[r²SCAN] rock-salt lanthanum monoselenide: atomic volume = 28 Å³/atom; vs experiment: volume = 27.60 Å³/atom (diffraction)
[r²SCAN] Sc3Ir2Zn in P4/mmm: atomic volume = 17 Å³/atom
[r²SCAN] ZrBe5 in P6/mmm, hexagonal: atomic volume = 10 Å³/atom
[GAM] In2Ag6CaSr3 in Pm, monoclinic: atomic volume = 29 Å³/atom
[r²SCAN] NaIn2I3 in Immm, -3% biaxial strain in the (010) plane: atomic volume = 38 Å³/atom
[PET-OMAD-S (machine-learned potential)] AlGa2P2As in Imm2, orthorhombic, under biaxial strain of +1% in the (010) plane: atomic volume = 21 Å³/atom
[rigid-ion Morse (force field)] MgZnO2 in P-4m2, at 15 GPa: atomic volume = 10 Å³/atom
[HISS] In3Al3Fe4Mn2 in I4/mmm, tetragonal: atomic volume = 17 Å³/atom
[r²SCAN] ordered SrTe0.25Se0.75 in P4/mmm, tetragonal: atomic volume = 33 Å³/atom
[HSE06] K2AuCoO4 in Pm: atomic volume = 19 Å³/atom
[PET-OMat-S (machine-learned potential)] Al2Ga3InN6 in P3m1, trigonal: atomic volume = 12 Å³/atom
[r²SCAN] RhCo4 in I4/m, tetragonal, under biaxial strain of -1% in the (001) plane: atomic volume = 12 Å³/atom
[r²SCAN] ZnBeGe2Sb4 in I-4, tetragonal: atomic volume = 27 Å³/atom
[r²SCAN] Rh2GeSb in Pmc21, orthorhombic: atomic volume = 17 Å³/atom
[PBEsol] AlGa2As2Sb in P3m1: atomic volume = 25 Å³/atom
[MS-PBEl] L12 Co3Ti in Pm-3m, cubic (remark: doubtful): atomic volume = 12 Å³/atom; vs experiment: volume = 11.80 Å³/atom (diffraction)
[PBEsol] NaK2OI in P4/mmm, tetragonal: atomic volume = 26 Å³/atom
[PET-OMat-S (machine-learned potential)] Ti3SiC in Pm-3m, cubic: atomic volume = 14 Å³/atom
[LDA] AgAuSr2 in P4/mmm, tetragonal: atomic volume = 26 Å³/atom
[SevenNet-0 (machine-learned potential)] Hg3ZnSe4 in R3m: atomic volume = 29 Å³/atom
[HSE06] NiAs-type BaO in P63/mmc, -2.4% uniaxial strain along [1-100]: atomic volume = 20 Å³/atom
[r²SCAN] titanium(IV) oxide-B, under uniaxial strain of +0.5% in the [001] direction: atomic volume = 12 Å³/atom; vs experiment: unstrained TiO2 (P42/mnm): volume = 10.39 Å³/atom (300 K, diffraction)
[r²SCAN] A15 Mo3Ge: atomic volume = 15 Å³/atom
[PBEsol] SnPbMg2S4 in P2/m, monoclinic: atomic volume = 21 Å³/atom